## trigonal Na2Mn2Ag3O6 (space group #162)
PBE+U results
magnetic moment: 0.5 μB per atom

## Pt4Co2Ge3 (space group Amm2), -1% biaxial strain in the (001) plane
MACE-MPA-0 (machine-learned potential) results
E_strained − E_unstrained: 1.775 meV atom⁻¹
average in-plane stress (σ_xx + σ_yy)/2 (tensile > 0): -1.999 GPa

## orthorhombic VS (space group #63), lattice parameters set to VSe values
RPBE results
largest local spin magnetic moment μ_spin: 2.689 μB

## tetragonal CrN (space group #139), +1.5% shear deformation between [110] and [001]
LDA results
magnetic moment: 0.0 μB per atom

## rock salt TiN, -0.8% axial strain in the [111] direction
PBE results
volume: 10 Å^3/atom
experimental value: unstrained TiN (Fm-3m): volume 9.49 Å³/atom (diffraction)

## ilmenite-type MnGeO3, (0001)-plane biaxial strain: +0.8%
PBEsol results
magnetic moment: 0.0 μB per atom

## trigonal TiTaNbN3 (space group #156), under 10 GPa
r2SCAN results
electronic DOS in a window of about ±0.2 eV centered on the Fermi energy: 0.384 states/eV per atom

## HfTi3O8 (space group C222)
r2SCAN results
calculated bandgap energy: 2.7 eV